First-principles data

We ran BEEF-vdW on Hf2Se [#194] and found that its volume is 21.1 Å³/atom.
When NaZr2AsTe2 [#166] is calculated with MACE-MPA-0 (machine-learned potential), the volume is 25.5 Å³/atom.
We ran OFR2 on NiAu7 [#225] and found that its volume is 16.4 Å³/atom.
We ran TM on YZrIn2 [Fm-3m] and found that its volume is 23.6 Å³/atom.
We ran PBEsol on MgCN2 [R-3m] and found that its volume is 10.8 Å³/atom.
We ran HSE06 on ordered ZrTe0.25S0.75 [#25] and found that its volume is 19.0 Å³/atom.
We ran r²SCAN0+SOC on Pb4CdSTe4 [#166] (+1% uniaxial strain along [1-100]) and found that its volume is 31.3 Å³/atom.
When ordered Ge0.25Si0.75 [#51] (+2% uniaxial strain along [100]) is calculated with Tersoff (force field), the volume is 20.9 Å³/atom.
When Al2Tl2SSe3 [#156] is calculated with r²SCAN+SOC, the volume is 23.0 Å³/atom.
We ran mBEEF on Mg2TiSe4 [Fd-3m] (at 1.5 GPa) and found that its volume is 22.9 Å³/atom.
When KNaLi2Be4Sb3P [#8] is calculated with r²SCAN (remark: doubtful: this method may have relaxed the cell to another structure than the given one), the volume is 20.1 Å³/atom.
We ran r²SCAN on CaGeO3 perovskite [Pnma] (+1% uniaxial strain along [001]) and found that its volume is 10.4 Å³/atom. When unstrained CaGeO3 (Pnma) is measured, the volume is 10.32 Å³/atom (diffraction).